Formula	Space group	System	Functional	Remark	Result	measured
tetragonal W2IrCo	I4/mmm, no. 139	constrained to the W2IrRh lattice	PBEsol	-	density of states within about 0.2 eV of the Fermi energy 0.523 states/eV per atom; average vF 6.026 10⁵ m/s; largest on-site spin moment 0.000 μ_B; directionally averaged bare plasma frequency 6.275 eV; intraband plasma frequency ωp (E ∥ ab) 6.494 eV; Drude plasma energy ħω_p along the c axis 5.813 eV	-
tetragonal MgHgGe2As4	I-4, no. 82	+2.4% uniaxial deformation along [001]	PBEsol	-	cell volume per atom 25.0 Å3/atom	-
tetragonal K2HgSnSe4	I-42m, no. 121	P = 2 GPa	LC-ωPBE	-	computed band gap 7.10 eV	K2HgSnSe4 (tetragonal) at ambient pressure: band gap 2.01 eV
FrGaO2	I-42d	-1.2% biaxial strain in the (001) plane	PBEsol	-	cell volume per atom 18.0 Å3/atom	-
rutile germanium dioxide	-	-	SOGGA11	-	computed band gap 2.15 eV	band gap 4.6 eV (rutile, single crystal, spectroscopic ellipsometry)
hexagonal Ti2PdN	P63/mmc, no. 194	-	PBEsol+DMFT	-	max. long-lived d moment (PM state) 0.124 μ_B; largest instantaneous d-shell moment m_inst 1.543 μ_B; mass enhancement factor 1.160	-
Sc2Ni3Pt	R-3m	-	r2SCAN	-	calculated density 8.889 g/cm³; mean nearest-neighbor separation 2.594 Å; unit-cell parameter a 4.866 Å; unit-cell edge length c 12.60 Å; Ni-site bond length averaged over the 12 nearest neighbours 2.693 Å	-
monoclinic BaSr4N2O2	C2/m, no. 12	-	HSE06	-	computed band gap 1.36 eV	-
hexagonal Ti4SiC2As	P-6m2, no. 187	-	r2SCAN	-	computed band gap 0.00 eV	-
cubic GaAl3As4	P-43m, no. 215	under biaxial strain of +3% in the (001) plane, other dimensions fixed	PET-OMat-S+D3(BJ) (machine-learned potential)	-	strain energy Es 19.32 meV per atom; average in-plane normal stress (+ tensile, − compressive) 4.255 GPa	-
tetragonal Y2LuGaN	P4/mmm, no. 123	-	r2SCAN+SOC	-	E_form -1.13 eV/atom	-
tetragonal LiBiW2O8	I-4, no. 82	-	SCAN	doubtful: it includes the strain energy of another functional's geometry	E_form -2.11 eV/atom	-
rhombohedral cesium hexafluoroosmate(V)	R-3, no. 148	-	SevenNet-0 (machine-learned potential)	-	lowest optical phonon frequency at Γ (imaginary shown as negative) 52.59 1/cm	-
AgBSe2	Cc	-	v2-sregTM	-	hole eff. mass (directional harmonic avg.) 0.747 m₀	-
tetragonal Pb4CGe3	P-4m2, no. 115	-	rev-vdW-DF2	-	density of states within about 0.2 eV of the Fermi energy 0.265 states/eV per atom	-
rhombohedral Na2ScO6Cl	R-3, no. 148	-	PBEsol	doubtful: two programs disagree under PBEsol	effective mass of electrons 0.93 m₀	-
monoclinic Ga4SeS3	Cm, no. 8	-	SCAN+rVV10	-	cell volume per atom 22.3 Å3/atom	-
triclinic Au5Sn	P-1, no. 2	-	r2SCAN	-	cell volume per atom 18.5 Å3/atom	Au5Sn (R32): volume 17.88 Å³/atom (diffraction)
C40 tantalum digermanide	-	sheared by +0.75% between the [0001] and [1-100] axes	MACE-MPA-0 (machine-learned potential)	-	lowest optical phonon frequency at Γ (imaginary shown as negative) 104.0 1/cm	-
InGaBi2S2	Cm	-	BEEF-vdW	doubtful	hole eff. mass (directional harmonic avg.) 0.217 m₀	-
tetragonal Pt8Cu	I4/mmm, no. 139	-	PET-OMat-S (machine-learned potential)	-	E_form -0.05 eV/atom	-
tetragonal Rh2InSn	P4/mmm, no. 123	-	HSE06	-	density of states within about 0.2 eV of the Fermi energy 0.350 states/eV per atom; Hill shear modulus 51.53 GPa; Young's modulus (Voigt–Reuss–Hill average) 140.6 GPa; elastic tensor component C11 226.6 GPa; elastic tensor component C12 136.9 GPa; elastic tensor component C13 150.5 GPa	-
cubic Ba2CaSeO6	Fm-3m, no. 225	-	PBEsol	-	cell volume per atom 13.6 Å3/atom	-
Ca2Rh3Mg	R-3m	-	PBEsol+DMFT	-	max. long-lived d moment (PM state) 0.102 μ_B; largest instantaneous d-shell moment m_inst 1.066 μ_B; mass enhancement factor 1.196	-
orthorhombic ZrPd3Au2	Cmmm, no. 65	+2% (001) biaxial strain	r2SCAN	-	density of states within about 0.2 eV of the Fermi energy 0.315 states/eV per atom; strain energy Es 7.606 meV per atom; average in-plane normal stress (+ tensile, − compressive) 3.537 GPa	-
trigonal Hf2SnS2Se4	P3m1, no. 156	-1% uniaxial deformation along [11-20]	HSE06+D3(BJ)	-	lowest optical phonon frequency at Γ (imaginary shown as negative) 22.41 1/cm	-
trigonal Hg3Zn3Se5Te	P3m1, no. 156	-	AM05	doubtful: it includes the strain energy of another functional's geometry	E_form -0.37 eV/atom	-
cubic MoRu2Zn	Fm-3m, no. 225	P = 10 GPa	HISS	-	lowest optical phonon frequency at Γ (imaginary shown as negative) 174.6 1/cm	-
orthorhombic TiSi4C5	Imm2, no. 44	-	HSE06	-	computed band gap 2.07 eV	-
Li3HF2	P-3m1	-	r2SCAN	-	E_form -2.26 eV/atom	-
cubic TiAg2In	F-43m, no. 216	constrained to the ZrAg2In lattice	LDA	-	computed band gap 0.00 eV	-
Sr4Sb2O	I4mm	-	PBEsol	-	unit-cell parameter a 4.919 Å; unit-cell edge length c 17.20 Å; calculated density 4.869 g/cm³; mean nearest-neighbor separation 2.837 Å; shortest O–neighbor distance in the first coordination shell 2.465 Å; longest O bond length in the first coordination shell 2.656 Å	-